When unstrained Lu (P63/mmc) is measured, the volume is 29.69 Å³/atom (diffraction). Calculations on hexagonal close-packed Lu ((0001) biaxial strain, ε = +3%) with PBEsol yield a V/N of 28.8 Å³ per atom.

Calculations on Ti2AlN MAX phase ((0001) biaxial strain, ε = -2.4%) with PET-OMAD-S (machine-learned potential) yield a V/N of 12.4 Å³ per atom.

When CuGaO2 (R-3m) is measured, the volume is 11.32 Å³/atom (diffraction). Calculations on delafossite CuGaO2 in R-3m with PET-OMAD-S (machine-learned potential) yield a V/N of 10.9 Å³ per atom.

Measurements on CsF (Fm-3m) find a volume of 27.11 Å³/atom (diffraction). Calculations on NaCl-type CsF with LDA yield a V/N of 24.6 Å³ per atom.

Experimentally, LiBGeO4 (I-4) at ambient pressure has a volume of 9.99 Å³/atom (diffraction). With rev-vdW-DF2, we obtain for LiBGeO4 in I-4 (at 6 gigapascals) a V/N of 9.6 Å³ per atom.

With r2SCAN, we obtain for L12 PtCu3 a V/N of 12.5 Å³ per atom.

Measurements on BaMg2Bi2 (P-3m1) find a volume of 33.63 Å³/atom (diffraction). Calculations on BaMg2Bi2 in P-3m1 with r2SCAN+rVV10 yield a V/N of 34.0 Å³ per atom.

In experiments on Ag (P63/mmc), the volume is 17.81 Å³/atom (diffraction). With PBEsol, we obtain for hcp Ag in P6_3/mmc (hexagonal close-packed starting structure) a V/N of 16.7 Å³ per atom.

Experiment gives unstrained CoSi2 (Fm-3m) a volume of 12.87 Å³/atom (diffraction). Calculations on fluorite-type CoSi2 in Fm-3m (+1% [110] uniaxial strain) with GFN1-xTB (tight binding) yield a V/N of 13.7 Å³ per atom.

Calculations on Nb2HfCN2 in I4/mmm with MACE-MPA-0 (machine-learned potential) yield a V/N of 11.4 Å³ per atom.

As measured, LaTe (Fm-3m) has a volume of 33.22 Å³/atom (diffraction). With r2SCAN, we obtain for NaCl-type LaTe a V/N of 34.2 Å³ per atom.

In the lab, unstrained CdF2 (Fm-3m) shows a volume of 13.03 Å³/atom (diffraction). Calculations on fluorite CdF2 in Fm-3m (-3% [001] uniaxial strain) with PET-MAD-S 1.6 (machine-learned potential) yield a V/N of 12.8 Å³ per atom.